Computed values

| Formula | Symmetry | Functional | Formation energy per atom [eV atom⁻¹] | expt. |
|---|---|---|---|---|
| strontium tetraborate (SrB4O7) | Pmn21, no. 31 | MACE-MPA-0 (a learned potential that was trained on PBE), at its own relaxed structure and not DFT's | -2.56 | formation enthalpy -3332.6 kJ/mol (orthorhombic, 298 K) |
| Ni2TiIn | Fm-3m, no. 225 | MACE-MPA-0 (a learned potential that was trained on PBE), at its own relaxed structure and not DFT's | -0.34 | formation enthalpy -114 kJ/mol (by high-temperature direct reaction calorimetry) |
| B2 ScRh | Pm-3m, no. 221 | optB88-vdW | -1.08 | formation enthalpy -189 kJ/mol |
| wurtz-stannite AgCd2GaS4 | - | revTPSS | -0.51 | - |